Simulation summary

Ag2ZnBr4 in Fd-3m, cubic | DFT-PBEsol | magnetization M: 0.00 μ_B/atom
BC2N in R3m, rhombohedral, H interstitial defect | DFT-r2SCAN | binding energy (BE) of one additional H atom: -3.86 eV | partial atomic volume of a single added H atom: 5.3 Å3 | change in the cell's net magnetic moment due to a single hydrogen interstitial: 0.50 Bohr magnetons
Si: the Si(001) surface with 1 N, 2 O and 2 H added, structure bc906b | PBEsol | energy referenced to the starting point: -3.49 eV
CaPt2Ge2 in I4/mmm, tetragonal, NM calculation | r2SCAN+rVV10 | E_form: -0.77 eV/atom
Me2N–GeMe3 precursor at a temperature of 330 °C | B3LYP-D3(BJ) saddle energies with OrbMol vibrations in transition-state theory and a hole-coating simulation | log10 of the dose required to coat the hole (Pa·s): 3.32
CuTa2PS2 in P6_3mc, hexagonal | DFT-r2SCAN | E_form: -0.94 eV/atom
Os2ZrAl in Fm-3m | DFT-r2SCAN | ρ: 13.28 g cm⁻³ | cohesive energy (E_coh): 6.87 eV/atom | total DOS at the Fermi energy: 0.804 per eV per atom
Bi2PoO4Cl2 in I4/mmm, tetragonal | r2SCAN+rVV10 | ρ: 8.35 g cm⁻³ | energy above the lowest-energy combination of other phases: 21 meV per atom | cohesive energy (E_coh): 3.76 eV/atom
PtPb4 in P4/nbm, tetragonal | DFT-PBE | mean atomic volume: 28.5 Å3/atom [observed: volume 26.55 Å³/atom (diffraction)]
Na2Al2Si3O10 in P-1, triclinic | DFT-HSE06 | calculated band gap E_g: 6.79 eV
LaMgSn in Pnma, orthorhombic | DFT-r2SCAN | maximum local magnetic moment: 0.29 Bohr magnetons | net magnetization: 0.11 T | magnitude of the spin polarisation P at the Fermi energy: 29 % | energy by which FM order is favored over the best competing order: 33 meV per magnetic atom
PtTeSe in C2/m, monoclinic | r2SCAN+rVV10 | calculated band gap E_g: 0.00 eV
ThTeF2 in R3m, rhombohedral | r2SCAN+D4 | mean atomic volume: 20.6 Å3/atom
10 µm of 3C-AlN, doped to 4e16 cm⁻³ | DFT-PBEsol | formation energy with respect to the binary compounds: 22.7 meV per atom
PtB in Cmcm | DFT-r2SCAN | E_form: 0.11 eV/atom
RbKZrO3 in Cc, monoclinic | r2SCAN+rVV10 | mean atomic volume: 18.4 Å3/atom